[DFT-r2SCAN] La2PdAl10 [I4/mmm]: volume = 20.2 Å³/atom
[r2SCAN+U+rVV10] FeTeBr7 [P1]: volume = 32.9 Å³/atom; vs expt.: volume = 33.42 Å³/atom (diffraction)
[DFT-r2SCAN] SrYZn2 [P4/mmm]: volume = 25.6 Å³/atom
[DFT-r2SCAN] K2RhO3 [P6_3/mcm]: volume = 14.4 Å³/atom
[DFT-r2SCAN] Ca2Au3Ga6 [P-62m]: volume = 20.1 Å³/atom
[DFT-r2SCAN] Sc2IrGa [P4/mmm]: volume = 17.5 Å³/atom
[DFT-r2SCAN] Ti2Ta5Nb [I4/mmm]: volume = 17.8 Å³/atom
[DFT-r2SCAN] SrPdInGa [R3m]: volume = 24.9 Å³/atom
[DFT-r2SCAN] Ti5RhPt2 [P-4m2]: volume = 15.4 Å³/atom
[r2SCAN+U] CsUMoO6 [Imma]: volume = 17.2 Å³/atom
[DFT-r2SCAN] Mg2GaAs [R-3m]: volume = 21.6 Å³/atom
[DFT-r2SCAN] Ni2RhPt [P4/mmm]: volume = 12.8 Å³/atom
[DFT-r2SCAN] MgZr2Cu6 [P6/mmm]: volume = 14.9 Å³/atom
[DFT-r2SCAN] NbPd12Sn3 [P4/mmm]: volume = 15.8 Å³/atom
[DFT-r2SCAN] La4CuGa3 [P4/mmm]: volume = 26.2 Å³/atom
[r2SCAN+rVV10] Ra2NF [R-3m]: volume = 24.8 Å³/atom
[DFT-r2SCAN] ZrPd6Zn5 [Cmmm]: volume = 14.7 Å³/atom
[r2SCAN+rVV10] Y3ScSe6 [R-3]: volume = 27.6 Å³/atom
[r2SCAN+U] CuMgMn3O8 [C2/m]: volume = 11.0 Å³/atom
[DFT-r2SCAN] Sr3(PO4)2 [Cmce]: volume = 14.9 Å³/atom; vs expt.: Sr3(PO4)2 (R-3m): volume = 12.76 Å³/atom (300 K, diffraction)
[DFT-r2SCAN] Mo5Cr3 [Cmmm]: volume = 14.2 Å³/atom
[r2SCAN+U] FeTi(PO4)2 [P1]: volume = 12.2 Å³/atom
[DFT-r2SCAN] MgHf2Ag [P4mm]: volume = 20.6 Å³/atom
[DFT-r2SCAN] La3YN4 [P2/c]: volume = 17.6 Å³/atom
[DFT-r2SCAN] Ta3H2 [C2/m]: volume = 11.8 Å³/atom
[DFT-r2SCAN] Li4RhIn [P2_1/m]: volume = 15.4 Å³/atom
[DFT-r2SCAN] Na3Rh3SnO8 [R-3m]: volume = 11.8 Å³/atom
[DFT-r2SCAN] Y2Pd5In [I4mm]: volume = 18.4 Å³/atom
[DFT-r2SCAN] Sc3Mg2Al [P4/mmm]: volume = 21.8 Å³/atom
[DFT-r2SCAN] Ca3Pt8As [R3m]: volume = 18.9 Å³/atom
[DFT-r2SCAN] Na2CeTiSe4 [P2/m]: volume = 24.9 Å³/atom
[DFT-r2SCAN] SrBi(BO3)2 [C2/c]: volume = 13.3 Å³/atom